First-principles data

* Fe5Ge (P-3m1), -1% biaxial strain in the (11-20) plane: PBEsol atomic volume 11.0 Å³/atom
* VMgO3 (Cmcm), -2% biaxial strain in the (010) plane: rSCAN magnetic moment per atom 0.20 μB per atom
* RhBaSeO6 (P312), on the lattice of BaRhTeO6: PBEsol magnetic moment per atom 0.11 μB per atom
* 3R-NbS2: optPBE-vdW K_0 45 GPa; vs experimental value: bulk modulus 57 GPa (3-layer polytype, powder X-ray diffraction in a diamond anvil cell to 14 GPa)
* AlW2TiC2 (P63/mmc): SevenNet-l3i5 (machine-learned potential) K_0 213 GPa
* ZnGe2O5 (P-1): r²SCAN volumetric mass density 5.780 g/cm^3, mean nearest-neighbour distance 1.816 Å, a-axis length 5.137 Å, lattice constant b 5.447 Å, c lattice constant 6.874 Å, mean distance between the zinc site and the 8 closest atoms 2.392 Å
* Sc2O2Se (P-3m1): PBEsol theoretical direct gap E_g,dir 1.985 eV
* C4I4S3 (P-1): HSE06+D3(BJ) theoretical direct gap E_g,dir 1.674 eV
* MnIn3Mg2S8 (R-3m): MS2 magnetic moment per atom 0.29 μB per atom
* AlPdLu (Pnma), +3% uniaxial strain along [001], other dimensions held: PBEsol theoretical band gap E_g 0.00 eV
* ordered SbGaS0.5Se2.5 (P-3m1), +0.5% uniaxial strain along [11-20]: HSE06+D3(BJ) theoretical band gap E_g 0.00 eV
* ordered SnS0.2Se0.8 (C2/m), at 6 GPa: PBEsol a-axis length 13.44 Å, lattice constant b 4.064 Å, c lattice constant 9.919 Å, volumetric mass density 6.624 g/cm^3, mean nearest-neighbour distance 2.843 Å, shortest S nearest-neighbour distance 2.806 Å